Computed values

Ni$_2$PdCuIn$_2$ in No. 187 by PET-OMat-S (machine-learned potential) => cell volume per atom 15.4 Å³ per atom
ordered CrSb$_{0.25}$P$_{1.75}$ in No. 1 by MACE-MPA-0 (machine-learned potential) => cell volume per atom 13.7 Å³ per atom
RhC$_6$N$_6$H$_3$ in No. 162, under biaxial strain of +1.2% in the (0001) plane by hybrid DFT (HSE06) => cell volume per atom 13.9 Å³ per atom
rhombohedral Mg5SSeTe3 in No. 160 by PET-MAD-S 1.6 (machine-learned potential) => cell volume per atom 29.8 Å³ per atom
WGeO$_4$ in No. 52, under biaxial strain of -2% in the (001) plane by PET-MAD-S 1.6 (machine-learned potential) => cell volume per atom 12.7 Å³ per atom
Al$_2$GeSe in No. 122, under biaxial strain of -1.6% in the (001) plane by r2SCAN+D3(BJ) => cell volume per atom 23.1 Å³ per atom
LaFeSi in No. 129, under biaxial strain of +3% in the (100) plane by optB88-vdW => cell volume per atom 20.8 Å³ per atom
In$_2$AlN$_2$As in No. 156 by GAM => cell volume per atom 18.5 Å³ per atom
LuInSc$_2$Tl$_4$Se$_8$ in No. 12, under 2 GPa pressure by DFT (PBEsol) => cell volume per atom 24.9 Å³ per atom
HfZr$_2$Pt$_4$Sb$_4$ in No. 121 by hybrid DFT (HSE06) => cell volume per atom 22.8 Å³ per atom
ZrIr$_2$Au in No. 123, [001] axis strained uniaxially by -1% by DFT (r2SCAN) => cell volume per atom 16.2 Å³ per atom
Mo4Fe in I4/m by DFT (PBEsol) => cell volume per atom 14.6 Å³ per atom
NbMoCr$_2$N$_2$ in No. 99 by DFT (PBEsol) => cell volume per atom 10.6 Å³ per atom
Y$_4$Al$_5$Zn in No. 38 by DFT (PBEsol) => cell volume per atom 21.6 Å³ per atom
InAlPSb in No. 47 by PET-OMAD-S (machine-learned potential) => cell volume per atom 20.8 Å³ per atom
Ga$_6$TeSe$_2$S$_3$ in No. 156 by HSE06+D3 => cell volume per atom 24.4 Å³ per atom
In$_2$Ga$_3$Al$_3$As$_8$ in No. 156, under biaxial strain of -2.4% in the (10$\bar{1}$0) plane by hybrid DFT (HSE06) => cell volume per atom 23.5 Å³ per atom
rock salt GaN in No. 225 by N12 => cell volume per atom 9.2 Å³ per atom [experiment: GaN (P63mc): volume = 11.52 Å³/atom (diffraction)]
Fe$_2$ZnAl in No. 139, FM spin arrangement by DFT (r2SCAN) => cell volume per atom 12.7 Å³ per atom
zircon-type LuVO$_4$, [110] axis strained uniaxially by -1% by SevenNet-0 (machine-learned potential) => cell volume per atom 13.0 Å³ per atom [experiment: unstrained LuVO4 (I41/amd): volume = 12.80 Å³/atom (298 K, diffraction)]
C$_3$H$_7$NO$_2$ in No. 2 by rVV10 (remark: doubtful: two programs disagree under rVV10) => cell volume per atom 8.9 Å³ per atom [experiment: volume = 9.91 Å³/atom (diffraction)]
GaAl$_3$BN$_5$ in No. 160 by PET-OMAD-S (machine-learned potential) => cell volume per atom 9.8 Å³ per atom
C$_8$H$_4$N$_2$S$_2$ in No. 14, under 3 GPa pressure by rVV10 => cell volume per atom 10.1 Å³ per atom [experiment: C8H4N2S2 (P21/c) at ambient pressure: volume = 11.69 Å³/atom (153 K, diffraction)]
GeC in No. 194 by r2SCAN+rVV10 => cell volume per atom 16.1 Å³ per atom
InAl$_3$NAs$_3$ in No. 156 by DFT (PBEsol) => cell volume per atom 20.8 Å³ per atom
FePtPdMn in I-4m2 by DFT (PBEsol) (remark: not the ground state) => cell volume per atom 13.7 Å³ per atom
Y2ZnSnO6 in C2/m by DFT (r2SCAN) => cell volume per atom 12.4 Å³ per atom
Mg$_2$C in No. 225 by optB86b-vdW => cell volume per atom 13.4 Å³ per atom
HfTaSi$_4$C$_6$ in No. 8 by MACE-MPA-0 (machine-learned potential) => cell volume per atom 12.0 Å³ per atom
NbPtS2Se2 in Pm, at 4 GPa by rev-vdW-DF2 => cell volume per atom 18.7 Å³ per atom
MnPd in No. 123, under biaxial strain of +3% in the (001) plane by DFT (r2SCAN) (remark: not the ground state; doubtful: it relaxed to a cell whose proportions differ from the given one's by over 8%) => cell volume per atom 15.0 Å³ per atom [experiment: unstrained MnPd (P4/mmm): volume = 14.84 Å³/atom (diffraction)]
Th$_2$NAsO in No. 10 by DFT (PBEsol) => cell volume per atom 19.4 Å³ per atom